cubic Ba₂GaO₆Ta [No. 225] was studied in PBEsol (remark: without LO-TO splitting), where its top optical phonon equals 789 cm-1.
In the lab, ZrO2 (P21/c) at ambient pressure shows a band gap of 5.5 eV. Within PBEsol, anatase-type zirconium oxide (pressurized to 8 GPa) is found to have a calculated band gap of 3.94 eV.
tetragonal CsO₂RbZn [No. 107] was studied in SevenNet-l3i5 (machine-learned potential), where its energy of formation equals -1.25 eV/atom.
monoclinic Ga₄MgO₇ [No. 15] (pressurized to 6 GPa) was studied in r²SCAN+D3(BJ)-ATM, where its mean electronic relative permittivity equals 3.210 and its long-wavelength refractive index (mean over directions) equals 1.792.
orthorhombic Ga₃Hf₂Zr [No. 65] (+0.75% equibiaxial strain in (001)) was studied in HSE06, where its volume equals 18.6 Å³/atom.
Within EAM (force field), tetragonal AgCu₆Pt [No. 123] (remark: without LO-TO splitting) is found to have a top optical phonon of 247 cm-1.
Within LDA, α-lithia (+2.4% equibiaxial strain in (110)) is found to have an energy relative to the unstrained cell of 5.401 meV/atom and a mean in-plane stress, positive in tension of 4.417 GPa.
In3GaSeS3 [Pm] (-2% biaxial strain in the (001) plane) was studied in PET-OMat-S (machine-learned potential), where its volume equals 26.4 Å³/atom.
Within LDA, CsIrS2 [R-3m] is found to have a hole mass (harmonic mean over directions) of 0.758 m_e.
Within LDA, Sr2SeTe [P4/mmm] is found to have a volume of 32.1 Å³/atom.
Within SCAN+rVV10, CaFe2Si2 [I4/mmm] (+2% uniaxial strain along [100], other dimensions held) is found to have a density of states within about 0.2 eV of the Fermi level of 0.409 states/eV per atom, a spin polarisation near the Fermi level of 49.37 %, a largest spin moment on one atom of 2.199 μB, an energy relative to the unstrained cell of 4.360 meV/atom and a uniaxial stress, positive in tension of 3.325 GPa.
Within PBEsol, KLiTe [P-6m2] is found to have a mean electron mass of 0.25 m_e.
rhombohedral Cd₇Se₅Te₂ [No. 160] was studied in PET-OMat-S+D3(BJ) (machine-learned potential), where its energy of formation equals -0.48 eV/atom.
Within TPSS, tetragonal Al₂Ga₂In₃P₇ [No. 119] (remark: doubtful: it includes the strain energy of another functional's geometry) is found to have an energy of formation of -0.37 eV/atom.
Within r2SCAN, monoclinic NbW [No. 11] is found to have a mean distance from the W site to its 14 nearest neighbours of 2.974 Å.
CaCuIn2 [Cmcm] (at 1 GPa) was studied in PET-OMat-S (machine-learned potential) (remark: without LO-TO splitting), where its top optical phonon equals 179 cm-1.